{"compound": "HfRhNiCu", "space_group": "Pmmm", "system": "+1.6% biaxial strain in the (001) plane, other dimensions held", "method": "WC", "calculated band gap [eV]": 0.00}
{"compound": "Sn2Ge2STe2Se", "space_group": "Pm", "method": "DFT-HSE06", "calculated band gap [eV]": 0.81}
{"compound": "NiPbO3", "space_group": "R-3", "method": "BLYP", "calculated band gap [eV]": 1.03}
{"compound": "Hf2Ti2C3", "space_group": "I4/mmm", "method": "DFT-r2SCAN", "calculated band gap [eV]": 0.00}
{"compound": "GaAl3N3P", "space_group": "Cm", "method": "DFT-HSE06", "calculated band gap [eV]": 0.59}
{"compound": "AlN (aluminum nitride)", "space_group": "P42/mnm", "system": "+2% biaxial strain in the (110) plane", "lab value": "unstrained AlN (wurtzite, P63mc): band gap 6.2 eV (300 K, direct)", "method": "B3PW91", "calculated band gap [eV]": 5.30}
{"compound": "Mn3Ge", "space_group": "I4/mmm", "system": "+1% biaxial strain in the (100) plane", "lab value": "unstrained Mn3Ge (phase not stated): band gap 0 eV (a metal, no gap)", "method": "DFT-r2SCAN", "remark": "not the ground state", "calculated band gap [eV]": 0.00}
{"compound": "Ge2BiSbSe5", "space_group": "Cm", "method": "MGGAC", "calculated band gap [eV]": 0.45}
{"compound": "In2STeSe", "space_group": "Cc", "method": "DFT-HSE06", "calculated band gap [eV]": 1.92}
{"compound": "PbLaAgSeTe2", "space_group": "Cmcm", "method": "HISS+SOC", "calculated band gap [eV]": 1.35}
{"compound": "Ba2AlTaO6 (barium aluminum tantalate)", "space_group": "Fm-3m", "method": "PBEsol0", "calculated band gap [eV]": 5.82}
{"compound": "SnPtS2Se2", "space_group": "P-3m1", "system": "+1% biaxial strain in the (0001) plane", "method": "vdW-DF-cx", "remark": "doubtful: the gap is so narrow that the bands may be crossed or inverted", "calculated band gap [eV]": 0.08}
{"compound": "Mg2Sc4Pd3Zn3", "space_group": "Imm2", "method": "DFT-HSE06", "calculated band gap [eV]": 0.00}
{"compound": "Cs3NaSe", "space_group": "Pm-3m", "method": "B3PW91", "calculated band gap [eV]": 1.15}
{"compound": "Cu2AuIn2", "space_group": "P3m1", "method": "SCAN", "calculated band gap [eV]": 0.00}
{"compound": "YTiCu", "space_group": "P4/nmm", "method": "DFT-r2SCAN", "calculated band gap [eV]": 0.00}
{"compound": "BaAlGaSe4", "space_group": "Ama2", "method": "LMBJ", "calculated band gap [eV]": 3.32}
{"compound": "HfZrHg2", "space_group": "P4mm", "method": "DFT-HSE06", "calculated band gap [eV]": 0.00}
{"compound": "delafossite PdCoO2", "system": "+2.4% biaxial strain in the (0001) plane, other dimensions held", "lab value": "unstrained PdCoO2 (R-3m): band gap 0 eV (a metal, no gap)", "method": "DFT-HSE06", "calculated band gap [eV]": 0.00}
{"compound": "ThSi2-type YSi2", "space_group": "I41/amd", "system": "+1.5% biaxial strain in the (110) plane", "lab value": "unstrained YSi2 (phase not stated): band gap 0 eV (metallic, no gap)", "method": "DFT-HSE06", "calculated band gap [eV]": 0.00}
{"compound": "ZnIn4As4S", "space_group": "R3m", "method": "DFT-HSE06", "calculated band gap [eV]": 0.54}
{"compound": "AlGeTe3", "space_group": "C2/m", "method": "evGW@r²SCAN", "calculated band gap [eV]": 1.89}
{"compound": "CaLa2GeO", "space_group": "P4/mmm", "system": "on the lattice of CaLa2SnO", "method": "DFT-HSE06", "calculated band gap [eV]": 0.00}
{"compound": "Y3InN", "space_group": "Pm-3m", "method": "WC", "calculated band gap [eV]": 0.00}
{"compound": "In2Al2PAs3", "space_group": "Cm", "method": "vdW-DF-cx", "calculated band gap [eV]": 0.80}
{"compound": "Hf3TaO", "space_group": "Pm-3m", "system": "+4.5% uniaxial strain along [110]", "method": "DFT (LDA)", "calculated band gap [eV]": 0.00}
{"compound": "PbSiO3 (lead metasilicate)", "space_group": "Pm-3m", "system": "-3% biaxial strain in the (001) plane", "method": "LC-ωPBE", "calculated band gap [eV]": 7.96}
{"compound": "Pb3ZnSe2Te2", "space_group": "R3m", "method": "DFT-HSE06", "calculated band gap [eV]": 1.02}
{"compound": "BePbSSe", "space_group": "R3m", "method": "DFT-HSE06", "calculated band gap [eV]": 1.47}
{"compound": "PdNiGe", "space_group": "P4/nmm", "system": "+1.5% uniaxial strain along [110], other dimensions held", "method": "LDA (VWN)", "calculated band gap [eV]": 0.00}
{"compound": "Ni2C", "space_group": "I4/mcm", "method": "DFT-HSE06", "remark": "doubtful", "calculated band gap [eV]": 0.00}
{"compound": "Co3Si", "space_group": "P63/mmc", "system": "+3% biaxial strain in the (10-10) plane, other dimensions held", "lab value": "unstrained Co3Si (phase not stated): band gap 0 eV (metallic, no gap)", "method": "HISS", "calculated band gap [eV]": 0.00}